formula; symmetry; system; theory; remark; result; observed
In; I41/amd; -; GGA-PBE; -; volume 28.4 Å3/atom; In (I4/mmm): volume = 26.02 Å³/atom (diffraction)
N2TiZr; R-3m; ε_biax = -3.6% in the (0001) plane, all other strains zero; GGA-PBE; -; "average DOS within approximately ±0.2 eV of the Fermi level 0.360 states/eV per atom; strain energy E_s 55.98 meV atom⁻¹; average in-plane stress (tensile positive) -24.51 GPa"; -
HfO6Pb2Ti; P4/mmm; relaxed from P4/mmm; GGA-PBEsol; -; volume 12.9 Å3/atom; -
Pb3Ge5; P3m1; -; SevenNet-l3i5 (machine-learned potential); doubtful: it relaxed to a cell whose proportions differ from the given one's by over 8%; elastic constant C44 4.69 GPa; -
Al2SiO5; C2/c; -; SevenNet-l3i5 (machine-learned potential); -; volume 8.7 Å3/atom; Al2SiO5 (P-1): volume = 9.17 Å³/atom (diffraction)
CdIn2Se4; Fmm2; -; HSEsol; -; theoretical band gap 1.48 eV; CdIn2Se4 (α, P-42m): band gap = 1.55 eV (indirect, photoconductivity)
CuSnZn2O4; C2/m; -; GGA-PBE; -; average Cu-site bond length (6 nearest neighbors) 2.371 Å; -
CNb; P63/mmc; -; r²SCAN; -; "crystallographic density D_x 7.569 g/cm³; ⟨d_NN⟩ 2.230 Å; a-axis length 3.150 Å; lattice parameter c 10.72 Å; average C-site bond length (6 nearest neighbors) 2.260 Å"; CNb (face-centred cubic, Fm-3m): density = 7.82 g/cm³
Al2SSe; P3m1; +4.5% biaxial strain parallel to (0001); HSE06@PBE; -; theoretical band gap 1.69 eV; -
As2Ga3In4P5; R3m; -; GGA-PBEsol; -; theoretical lowest direct bandgap 0.432 eV; -
Hf2S; P63/mmc; -1.6% biaxial strain in the (0001) plane; AM05; -; average DOS within approximately ±0.2 eV of the Fermi level 0.459 states/eV per atom; -
CoFe4NiPt2; R3m; -; LDA; -; "a-axis length 4.056 Å; lattice parameter c 20.22 Å; crystallographic density D_x 12.65 g/cm³; ⟨d_NN⟩ 2.373 Å"; -
CdMgS2; P3m1; -; GGA-PBE; -; "lowest optical-branch frequency at the BZ center (negative for an imaginary mode) 64.77 cm^-1; ε_∞ (isotropic average) 4.896; orientationally averaged refractive index in the long-wavelength limit 2.213"; -
In2N5Sc3; R-3m; -; GGA-PBE; -; "elastic constant C33 354.5 GPa; elastic constant C44 84.90 GPa; polycrystalline Poisson's ratio ν (Hill average) 0.253; longitudinal sound velocity v_l (polycrystalline) 7.414 km/s; polycrystalline shear wave velocity 4.264 km/s; elastic Debye temperature θ_D 614.2 K"; -
cubic CaTiO3; Pm-3m; -; GGA-PBE; -; volume 11.8 Å3/atom; CaTiO3 (Pnma): volume = 11.18 Å³/atom (diffraction)
MoRuSi4; Cmme; -; MACE-MPA-0 (machine-learned potential); -; bulk modulus 209 GPa; -
GeO4Sn; P-4m2; -; GGA-PBE; -; volume 11.2 Å3/atom; -
Nb3TaSi8; C222; -; r²SCAN; -; volume 14.6 Å3/atom; -
D019 SnTi3; P63/mmc; [11-20]–[0001] shear strain: +1.5%; GGA-PBE; -; average DOS within approximately ±0.2 eV of the Fermi level 1.036 states/eV per atom; -
CGe3; P-3m1; -; GGA-PBEsol; -; enthalpy of formation 0.54 eV atom⁻¹; -
Si2Sn; I4/mmm; -1.5% biaxial strain parallel to (110); GGA-PBE; -; "average DOS within approximately ±0.2 eV of the Fermi level 0.447 states/eV per atom; mean Fermi velocity ⟨v_F⟩ 13.08 10⁵ m/s"; -
fct CoPt; -; -; MS2; -; "average DOS within approximately ±0.2 eV of the Fermi level 0.716 states/eV per atom; mean Fermi velocity ⟨v_F⟩ 5.096 10⁵ m/s; near-E_F spin polarization -44.13 %; max. atomic spin moment m_s 1.956 Bohr magnetons"; ordered moment = 1.7 μB (for Co, on a powder)
O4TiZr; C2/m; +0.75% biaxial strain parallel to (010); PET-OMat-S (machine-learned potential); without LO-TO splitting; ω_max(Γ) 816 cm^-1; unstrained O4TiZr (alloy, Pbcn): highest zone-centre phonon = 799 cm⁻¹ (Raman spectroscopy)
HfIN; -; sheet; optB88-vdW; -; EA 4.31 eV; -